Computed values

- ordered ZnS0.2Se0.8 (R3m), -1.2% biaxial strain in the (11-20) plane: HSE06 calculated smallest direct gap 2.559 eV; vs measured: ZnS0.2Se0.8 (P63mc): band gap = 2.84 eV (nanostructure, UV-vis absorption edge)